Simulation summary

rhombohedral HgIrF6 [No. 148]
functional: SevenNet-0 (machine-learned potential)
Voigt–Reuss–Hill shear modulus: 7.23 GPa
Young's modulus (Voigt–Reuss–Hill average): 18.09 GPa
elastic constant C11: 17.94 GPa
elastic constant C12: 2.14 GPa
elastic constant C13: 13.20 GPa
elastic constant C33: 38.37 GPa

hexagonal Ti4AlN3 [No. 194], +5.4% shear strain between [1-100] and [11-20]
functional: MACE-MPA-0 (machine-learned potential)
E_strained − E_unstrained: 14.22 meV per atom
tangential stress: 7.424 GPa

RhCu3Al3 [R3m]
functional: r2SCAN
volume: 13 Å³/atom

beta-WO3 [No. 60], at 8 GPa
functional: r2SCAN+SOC
theoretical lowest direct band-gap energy E_dir: 1.980 eV
observed: WO3 (P21/c) at ambient pressure: smallest direct gap = 3.5 eV (direct optical gap, photoelectrochemical)

Pd2SeS3 [P21], -0.8% biaxial strain in the (001) plane
functional: HSE06
theoretical Eg: 0.9 eV

triclinic C18H12N4 [No. 2]
functional: BEEF-vdW
theoretical lowest direct band-gap energy E_dir: 1.543 eV

hexagonal Sc2CuAgO4 [No. 187]
functional: PBEsol
compression modulus: 142 GPa

tetragonal CuNi2In [No. 119]
functional: PBEsol
DOS near EF (about ±0.2 eV): 0.573 states/eV per atom
mean Fermi velocity ⟨vF⟩: 4.966 10⁵ m/s

cubic SrVO3
functional: LDA
remark: doubtful: the k-mesh, or the interpolation on it, may be too coarse
magnetic moment per atom: 0.1 μB/atom

monoclinic Na2CuF4 [No. 14], -1.2% biaxial strain in the (010) plane
functional: PBEsol
volume: 12 Å³/atom
observed: unstrained Na2CuF4 (P21/c): volume = 12.26 Å³/atom (diffraction)

tetragonal Ti2Ta2AgCu5 [No. 99]
functional: WC
remark: doubtful: it includes the strain energy of another functional's geometry
E_form: 0.1 eV per atom

In2Ga2GeO8 [C2/m], -3% biaxial strain in the (001) plane, other dimensions held
functional: HSE06@PBE
theoretical lowest direct band-gap energy E_dir: 3.914 eV